Computed values

| formula | space group | system | functional | remark | result | measured |
|---|---|---|---|---|---|---|
| LiCo5S8 | F-43m | (110) surface plane | r2SCAN | - | surface energy 0.89 J/m2 | - |
| Nd2Zr2O7 | Fd-3m | - | r2SCAN | - | formation energy -3.76 eV/atom | formation enthalpy = -967.24 kcal/mol (298 K) |
| SrBi6V4O20 | P-1 | - | HSE06 | - | computed band gap 4.21 eV | - |
| Ba3In2O5Cl2 | I4/mmm | - | G0W0@r2SCAN | - | computed excess of the least direct gap over the band gap by G0W0, before the exciton 0.86 eV | - |
| La3NiGe2 | Pnma | - | PBEsol+DMFT at 600 K with a fixed double counting, paramagnetic | - | paramagnet's gap by DMFT 0.0 eV; mass enhancement by DMFT 1.04; electronic heat capacity coefficient γ by DMFT, per formula unit 16.2 mJ/(mol K²); largest instantaneous local moment along one axis by DMFT 1.02 μB; paramagnet's largest lasting local moment along one axis by DMFT 0.05 μB | - |
| Sc2TeS2 | Immm | - | HSE06 | - | computed least direct gap 2.13 eV | - |
| half-Heusler ScPtSb | - | - | r2SCAN | - | relative energy of the ZrBeSi-type form 369 meV per atom | - |
| cobalt aluminum oxide spinel | - | transition: Néel | HSE06 fit to orders | - | mean-field Néel temperature by the fit to orders in HSE06 24 K; Curie-Weiss temperature by the fit to orders in HSE06 -52 K; magnon bandwidth by the fit to orders in HSE06 3 meV; magnon speed by the fit to orders in HSE06 0.3 km/s | Curie-Weiss temperature = -109 K (by SQUID magnetometry, on a powder) |
| Fe2Ir3 | I4/mmm | u: 6.6, j: 1.0, double counting: fixed, kelvin: 600 | r2SCAN+DMFT at 600 K with U = 6.6 eV, J = 1 eV and a fixed double counting | - | magnetic ions' share of the states at the poorer edge of the gap by DMFT, taken as 0 if there is no gap or a wide band sets it 0.00 % | - |
| LuNi4As2 | P42/mnm | (201) surface plane, non-spin-polarized | r2SCAN | - | work function 4.32 eV | - |
| CaAl2As2 | R-3m | - | r2SCAN+rVV10 | - | density 3.51 g/cm³; energy above competing phases 34 meV/atom; cohesive energy 3.98 eV/atom | - |
| CuMn2V3(PO4)6 | P1 | (2-32) surface plane | r2SCAN | perhaps lowered by a distortion | surface energy 0.70 J/m2 | - |